1. Ni2GeO4 (Fd-3m): HSE12s calculated band-gap energy 4.55 eV
2. O2SSbZr4 (P-6m2): r2SCAN meta-GGA calculated band-gap energy 0.00 eV
3. CsLi2NaSe2 (P4mm): GGA-PBEsol calculated band-gap energy 1.88 eV
4. HfO2 (Pbcn), on the lattice of TiO2: GGA-PBEsol calculated band-gap energy 4.47 eV [measured: unstrained HfO2 (phase not stated): band gap = 5.5 eV (approximate)]
5. ordered Pt4Sn0.5Ge0.5 (C2/m): HSE03 calculated band-gap energy 0.00 eV
6. BrH4ILi2O2 (Pmm2), -1% uniaxial strain along [001]: DD-RSH-CAM calculated band-gap energy 6.54 eV
7. ordered WS1.5Te0.5 (Pm): HISS+SOC calculated band-gap energy 1.30 eV
8. A15 GaV3 (Pm-3n): SCAN calculated band-gap energy 0.00 eV [measured: band gap = 0 eV (a metal, no gap)]
9. brookite O2Ti, -1.6% uniaxial strain along [001]: HSE06 hybrid DFT calculated band-gap energy 3.86 eV [measured: unstrained O2Ti (brookite, Pbca): band gap = 3.2 eV]
10. MoNb2Ta (Immm): LDA (VWN) calculated band-gap energy 0.00 eV
11. SnZrCl6 (R-3): HSEsol calculated band-gap energy 3.04 eV
12. IrSrZn2 (R3m): HSE06 hybrid DFT calculated band-gap energy 0.00 eV
13. BaInMgSn2 (I-4m2): HSE06 hybrid DFT calculated band-gap energy 0.00 eV
14. CaCl2 (Fm-3m): GGA-PBEsol calculated band-gap energy 4.71 eV [measured: CaCl2 (Pnnm): band gap = 10.5 eV (single crystal, XPS and quantum yield)]
15. D022 Al3V, +2.25% shear strain between [100] and [001]: TM calculated band-gap energy 0.00 eV
16. Cs2Cd2SPo2 (C2/m): r2SCAN meta-GGA calculated band-gap energy 1.47 eV
17. Ag7Ir (Fm-3m): LDA (VWN) calculated band-gap energy 0.00 eV
18. CdNa2SnTe4 (I-4): GAM calculated band-gap energy 1.03 eV
19. Zr2TiTe6 (R-3): r2SCAN meta-GGA calculated band-gap energy 0.00 eV
20. Ba4MgS5 (R-3m): DSH calculated band-gap energy 3.68 eV
21. CuHf2Ni (Amm2), on the lattice of Hf2PtNi: r²SCAN+rVV10 calculated band-gap energy 0.00 eV
22. ScSi4Zr (F-43m): GGA-PBEsol calculated band-gap energy 0.00 eV
23. Ca2Mg2SnGe (Imma): HSE06 hybrid DFT calculated band-gap energy 0.29 eV
24. ordered Ta0.375Nb0.625 (P4/mmm): HSE12s+SOC calculated band-gap energy 0.00 eV